DFT results

[r2SCAN meta-GGA] pyrite-type SiAs2: E_f = 0.03 eV atom⁻¹ [experiment: SiAs2 (Pbam): formation enthalpy = -11.1 kJ/mol (298 K, direct synthesis drop calorimetry)]
[r2SCAN+rVV10] Sr2Sb (I4/mmm): E_f = -1.06 eV atom⁻¹
[r2SCAN meta-GGA] Y8As3S4 (C2/m): E_f = -1.94 eV atom⁻¹
[HSEsol] Ga2BiP (I-42d): E_f = -0.21 eV atom⁻¹
[r2SCAN meta-GGA] HfRhSi (Pnma): E_f = -1.12 eV atom⁻¹
[r2SCAN meta-GGA] Ba2AuBi (Fm-3m): E_f = -1.04 eV atom⁻¹
[r2SCAN+U] Rb2Ti4O9 (C2/m): E_f = -3.09 eV atom⁻¹
[r2SCAN meta-GGA] Ba24Pt3Ti20O69(CO3) (P3m1): E_f = -3.14 eV atom⁻¹
[r2SCAN+rVV10] RbBC4N4 (I41/a): E_f = -0.03 eV atom⁻¹
[r2SCAN+rVV10] Sc4AuGa3 (Pm): E_f = -0.71 eV atom⁻¹
[r2SCAN meta-GGA] BaPr2PdO5 (P4/mbm): E_f = -2.85 eV atom⁻¹
[r2SCAN+rVV10] Tb2In3Pb3 (P4mm): E_f = -0.48 eV atom⁻¹